First-principles data

compound & space group & system & method & result & lab value \\
\hline
MoWSe3Te & P3m1 & - & rVV10 & atomic volume 22.6 A^3/atom & - \\
NaRhO$_{2}$ & Fd$\bar{3}$m, No. 227 & - & r²SCAN & directionally averaged lattice thermal conductivity κ$_{L}$ at 300 K 26.89 W m⁻¹ K⁻¹; average lattice thermal conductivity of the isotopically pure crystal at 300 K 26.90 W m⁻¹ K⁻¹ & - \\
RbLiZn3O4 & Cm & - & LDA & harmonic mean of the directional hole effective masses 0.903 m_e & - \\
In$_{2}$AlAs$_{2}$Sb & I$\bar{4}$m2, No. 119 & - & mBEEF & m$_{e}$* 0.04 m_e & - \\
Cs3Bi2Br9 & P-3m1 & +1.5% biaxial strain in the (0001) plane & HSE06 & calculated smallest valence-to-conduction band gap at the same k-point 3.305 eV; strain energy 0.856 meV per atom; mean in-plane normal stress in the tension-positive convention 0.211 GPa & unstrained Cs3Bi2Br9 (P-3m1): band gap 2.5 eV \\
ordered CuIn$_{0.5}$Ga$_{0.5}$Te$_{2}$ & I$\bar{4}$, No. 82 & - & PBE0 & calculated band gap 1.73 eV & CuIn0.5Ga0.5Te2 (alloy, I-42d): band gap 1.27 eV (film, optical absorption) \\
BeO & P4$_{2}$/mnm, No. 136 & +1.2% biaxial strain in the (100) plane & r²SCAN & atomic volume 7.3 A^3/atom & unstrained BeO (P42/mnm): volume 6.97 Å³/atom (diffraction) \\
LaPd$_{2}$Au & R$\bar{3}$m, No. 166 & - & PBEsol & formation energy from the elements -0.66 eV per atom & - \\